{"formula": "orthorhombic Ag2SO4", "sg": "Fddd", "xc": "PBE0", "a [Å]": 5.792, "unit cell dimension b [Å]": 10.867, "lattice constant c [Å]": 12.567, "experimental value": "a = 5.82 Å (oF56, on the paper's own axes)"}
{"formula": "cubic nickel disulphide", "xc": "HSE06+D3", "remark": "D3 may have made this false", "a [Å]": 5.658, "experimental value": "a = 5.677 Å (pyrite)"}
{"formula": "bowieite (dirhodium trisulfide)", "xc": "optB86b-vdW", "a [Å]": 8.499, "unit cell dimension b [Å]": 6.011, "lattice constant c [Å]": 6.156, "experimental value": "a = 8.462, b = 5.985, c = 6.138 Å (diffraction, on the paper's own axes)"}
{"formula": "trieuropium tetrasulfide", "sg": "#220", "xc": "vdW-DF3-opt2", "a [Å]": 8.483, "experimental value": "a = 8.537 Å (Th3P4 type)"}
{"formula": "NaInO2", "sg": "R-3m", "xc": "rVV10", "a [Å]": 3.294, "lattice constant c [Å]": 16.438, "experimental value": "a = 3.235, c = 16.35 Å (CsCl2I type)"}
{"formula": "L12 CrPt3", "sg": "#221", "xc": "AM05", "a [Å]": 3.854, "experimental value": "a = 3.874 Å (quoted Cr-Cr distance along the cube edge)"}
{"formula": "BaY2ZnO5", "sg": "Pnma", "xc": "HSEsol", "a [Å]": 12.201, "unit cell dimension b [Å]": 5.647, "lattice constant c [Å]": 7.004, "experimental value": "a = 12.337, b = 5.709, c = 7.07 Å (powder X-ray Rietveld refinement, on the paper's own axes)"}
{"formula": "La3S4", "sg": "#220", "xc": "vdW-DF2", "a [Å]": 9.003, "experimental value": "a = 8.7 Å (diffraction)"}
{"formula": "1T-titanium disulphide", "xc": "BEEF-vdW", "a [Å]": 3.435, "lattice constant c [Å]": 6.217, "experimental value": "a = 3.407, c = 5.695 Å (1T, CdI2-type)"}
{"formula": "alpha-ditantalum carbide", "sg": "#164", "xc": "LAK", "a [Å]": 3.129, "lattice constant c [Å]": 4.983, "experimental value": "a = 3.103, c = 4.938 Å (experimental value quoted from Bowman)"}
{"formula": "Tl2Cu2SnS4", "sg": "Ibam", "xc": "HSE06+D3", "a [Å]": 5.280, "unit cell dimension b [Å]": 11.132, "lattice constant c [Å]": 13.290, "experimental value": "a = 5.379, b = 11.268, c = 13.413 Å (175 K, diffraction, on the paper's own axes)"}
{"formula": "Ba2TiO4", "sg": "P21/c", "xc": "vdW-DF-cx", "a [Å]": 6.090, "unit cell dimension b [Å]": 7.638, "lattice constant c [Å]": 11.783, "unit cell parameter beta [°]": 117.44}
{"formula": "full-Heusler Ni2ZrSn", "xc": "OFR2", "a [Å]": 6.249, "experimental value": "a = 6.276 Å (diffraction)"}
{"formula": "SrCd2Sb2", "sg": "#164", "xc": "HSEsol", "a [Å]": 4.695, "lattice constant c [Å]": 7.761, "experimental value": "a = 4.709, c = 7.822 Å (diffraction)"}
{"formula": "B2 LaAg", "xc": "DFT (r2SCAN)", "a [Å]": 3.816, "experimental value": "a = 3.815 Å (295 K)"}
{"formula": "rock-salt YbS", "sg": "Fm-3m", "xc": "r²SCAN+rVV10", "a [Å]": 5.524, "experimental value": "a = 5.691 Å"}
{"formula": "B1 magnesium monosulfide", "xc": "hybrid DFT (HSE06)", "a [Å]": 5.197, "experimental value": "a = 5.19 Å (NaCl, 298 K)"}
{"formula": "rock salt caesium fluoride", "xc": "RPBE", "a [Å]": 6.325, "experimental value": "a = 6 Å (rock-salt)"}
{"formula": "PtHg2", "sg": "#123", "xc": "HSEsol", "a [Å]": 4.697, "lattice constant c [Å]": 2.930, "experimental value": "a = 4.675, c = 2.918 Å (PtHg2 type, tetragonal)"}
{"formula": "trimolybdenum heptaantimonide", "sg": "#229", "xc": "rVV10", "a [Å]": 9.776, "experimental value": "a = 9.569 Å (cubic Ir3Ge7-type, 300 K, powder X-ray diffraction)"}
{"formula": "NiWO4", "sg": "P2/c", "xc": "PBE+D3", "a [Å]": 4.568, "unit cell dimension b [Å]": 5.674, "lattice constant c [Å]": 4.922, "unit cell parameter beta [°]": 89.86, "experimental value": "a = 4.6, b = 5.666, c = 4.912 Å (powder X-ray diffraction, on the paper's own axes)"}
{"formula": "Pb2V2O5(SeO3)2", "sg": "#2", "xc": "MS2", "a [Å]": 6.838, "unit cell dimension b [Å]": 7.176, "lattice constant c [Å]": 9.844, "α [°]": 96.69, "unit cell parameter beta [°]": 93.39, "γ [°]": 95.56}
{"formula": "cubic SrF2", "sg": "Fm-3m", "xc": "DFT-PBE", "a [Å]": 5.857, "experimental value": "a = 5.781 Å (fluorite)"}
{"formula": "Nb2CAs MAX phase", "sg": "P63/mmc", "xc": "MS2", "a [Å]": 3.314, "lattice constant c [Å]": 11.908, "experimental value": "a = 3.31, c = 11.9 Å (MAX phase)"}
{"formula": "lanthanum copper oxyselenide", "sg": "#129", "xc": "RPBE", "a [Å]": 4.115, "lattice constant c [Å]": 8.999, "experimental value": "a = 4.067, c = 8.801 Å"}
{"formula": "strontium gallium sulfide", "sg": "#70", "xc": "B3LYP", "a [Å]": 12.451, "unit cell dimension b [Å]": 20.969, "lattice constant c [Å]": 21.485, "experimental value": "a = 12.222, b = 20.501, c = 20.843 Å (orthorhombic layered, single crystal, 293 K, Fddd setting, single-crystal XRD, on the paper's own axes)"}
{"formula": "half-Heusler titanium cobalt antimonide", "xc": "AM05", "a [Å]": 5.813, "experimental value": "a = 5.882 Å (half-Heusler, MgAgAs type, ceramic, 300 K, X-ray powder diffraction with Ge standard)"}
{"formula": "Na2Zn3(SeO3)4", "sg": "#15", "xc": "DFT-PBE", "a [Å]": 12.705, "unit cell dimension b [Å]": 6.788, "lattice constant c [Å]": 14.953, "unit cell parameter beta [°]": 89.94}
{"formula": "kosmochlor (NaCrSi2O6)", "xc": "BLYP", "a [Å]": 9.806, "unit cell dimension b [Å]": 8.866, "lattice constant c [Å]": 5.382, "unit cell parameter beta [°]": 108.13, "experimental value": "a = 9.572, b = 8.709, c = 5.268 Å (single crystal, single-crystal X-ray diffraction, on the paper's own axes)"}
{"formula": "Sr2Co2O5", "sg": "#46", "xc": "revPBE", "a [Å]": 16.471, "unit cell dimension b [Å]": 5.515, "lattice constant c [Å]": 5.431, "experimental value": "a = 15.778, b = 5.574, c = 5.47 Å (diffraction, on the paper's own axes)"}
{"formula": "rutile magnesium difluoride", "xc": "PBE+D3", "a [Å]": 4.658, "lattice constant c [Å]": 3.076, "experimental value": "a = 4.621 Å (tetragonal)"}
{"formula": "rock salt hafnium(III) nitride", "xc": "r²SCAN0", "a [Å]": 4.512, "experimental value": "a = 4.526 Å (cubic)"}